Simulation summary

When rock-salt CaSe is calculated with DFT (LDA), the longitudinal speed of sound in a polycrystal is 5.197 km/s, the transverse speed of sound in a polycrystal is 3.114 km/s and the elastic Debye temperature is 352.6 K.

We ran PET-MAD-S 1.6+D3(BJ) (machine-learned potential) on rhombohedral Al3Ga2As5 (R3m) and found that its lowest optical phonon at the zone centre (negative if imaginary) is 48.02 cm⁻¹.

When a neutral N vacancy (site 2 of 6) in ZrTiN2 (Amm2) (24-atom cell) is calculated with DFT (r2SCAN), the mean outward shift of the defect site's first shell of neighbours is 0.064 Å and the largest shift of a host atom is 0.117 Å.

When cadmium substituting for indium in a sheet of GaInSe2 (1 out of 9) is calculated with DFT (PBE) (remark: doubtful), the work function is 5.75 eV.

We ran DFT (LDA) on an isolated sheet of AlN and found that its highest zone-centre vibration of the computed cell is 893.1 cm⁻¹.

When AuCu3-type Sn3Y (111) (8.0 Å thin film) is calculated with DFT (r2SCAN), the surface energy is 0.44 J/m².

When B1 RbBr (110) (19.4 Å thin film) is calculated with DFT (r2SCAN), the ionization potential is 5.75 eV.

We ran HSE06@PBE on trigonal AlGaAs2 (11-20) (P3m1) (6.0 Å thin film) and found that its electron affinity is 4.31 eV.

We ran rev-vdW-DF2 on a neutral selenium-site vacancy in trigonal Hf3S5Se (P3m1) (pure-element reservoirs, 36-atom supercell) (remark: doubtful) and found that its formation energy is 3.66 eV.

When cubic Ti (110) (Fm-3m) (14.3 Å thin film) is calculated with DFT (r2SCAN) (remark: doubtful: it includes the strain energy of another functional's geometry), the surface energy is 1.99 J/m². Experiment gives Ti (phase not stated) a mean surface energy of 1.69 J/m² (at melting point).

We ran DFT (r2SCAN) on rutile-type RhO2 (110) (9.5 Å thin film) and found that its work function is 6.65 eV.

We ran DFT (PBE) on monoclinic Al3Ga2InP6 (Cm) and found that its mean distance from Ga to its 4 nearest neighbours is 2.382 Å and its mean distance from In to its 4 nearest neighbours is 2.545 Å.

We ran PBE0 on In3GaTe4 (P3m1) and found that its computed widest gap near the Fermi level is 1.457 eV and its computed gap between filled and empty levels is 1.457 eV.

When a film, in (001) orientation, of VHfGe (~7 Å thick, indexed on the ordered crystal's axes) is calculated with DFT (PBEsol), the density of states within about 0.2 eV of the Fermi level is 0.734 states/eV per atom.

We ran r2SCAN+rVV10 on rhombohedral Hg2SeTe (11-20) (R3m) (11.2 Å thin film) (remark: doubtful: it includes the strain energy of another functional's geometry) and found that its surface energy is 0.25 J/m².

When rock-salt CaO (Fm-3m) is calculated with DFT (PBEsol), the computed band gap is 3.52 eV. In experiments on it, the band gap is 7.0 eV.

When a neutral nickel-site vacancy in B2 GaNi (Pm-3m) (32 atoms/cell) is calculated with DFT (PBE), the mean outward shift of the defect site's first shell of neighbours is -0.064 Å and the largest shift of a host atom is 0.064 Å.

When orthorhombic NiIrSi2 (Pmn21) is calculated with DFT (LDA), the density of states within about 0.2 eV of the Fermi level is 0.186 states/eV per atom.

When orthorhombic AlIn2As2Sb (100) (Imm2) (6.5 Å thin film) is calculated with PBE+D3 (remark: doubtful: it includes the strain energy of another functional's geometry), the surface energy is 0.65 J/m².

When orthorhombic MoW3 (010) (Cmmm) (8.9 Å thin film) is calculated with DFT (LDA) (remark: doubtful: it includes the strain energy of another functional's geometry), the surface energy is 3.53 J/m².

When bromine substituting for oxygen in hexagonal TiO2 (P6222) (16.7% Br-doped) is calculated with DFT (PBE), the net spin moment of the cell is 1 μB and the largest spin moment on one atom is 0.333 μB.

When a neutral zirconium-site vacancy in trigonal TiZr2N3 (P-3m1) (24 atoms/cell) is calculated with WC, the density of states within about 0.4 eV of the Fermi level is 0.322 states/eV per atom.

When zinc substituting for palladium in tetragonal PdIrGe (P4/nmm) (1 out of 8) is calculated with DFT (PBEsol), the density of states within about 0.4 eV of the Fermi level is 0.542 states/eV per atom.

When hexagonal ScAuO2 (10-10) (P63/mmc) (8.4 Å thin film) is calculated with WC, the electron affinity is 3.21 eV.

When cubic ZnCo2Ge (110) (Fm-3m) (6.0 Å thin film) is calculated with DFT (LDA), the surface energy is 1.78 J/m².

When Mg5CdSSe2Te3 (Cm) is calculated with DFT (PBE), the formation energy is -0.95 eV per atom.

We ran DFT (PBEsol) on monoclinic GaInO3 (001) (C2/m) (11.8 Å thin film) and found that its ionization potential is 6.57 eV.

We ran rev-vdW-DF2 on a neutral germanium-on-selenium antisite (site 4 of 4) in a sheet of GeSb2Se4 (28 atoms/cell) and found that its height between the outermost atoms is 10.71 Å, its mean outward shift of the defect site's first shell of neighbours is -0.155 Å and its largest shift of a host atom is 0.175 Å.

When orthorhombic CsHClF (010) (Ima2) (3.4 Å thin film) is calculated with SevenNet-l3i5 (machine-learned potential), the surface energy is 0.14 J/m².

We ran PBE+D3(BJ) on an isolated sheet of monoclinic MoW2S4Se2 (Cm) (number of layers: 1) and found that its formation energy is -0.76 eV per atom.

When antimony substituting for selenium (site 1 of 3) in monoclinic Mg4Se3Te (Cm) (-1.5% biaxial strain in the (001) plane ({10-11} of the parent hexagonal lattice), 8.33% Sb doping) is calculated with hybrid DFT (HSE06), the computed widest gap near the Fermi level is 1.325 eV, the computed gap between filled and empty levels is 0.928 eV, the net spin moment of the cell is 1 μB and the largest spin moment on one atom is 0.315 μB.

We ran DFT (PBE) on orthorhombic TiSn2SiO8 (Immm) and found that its formation energy is -2.14 eV per atom.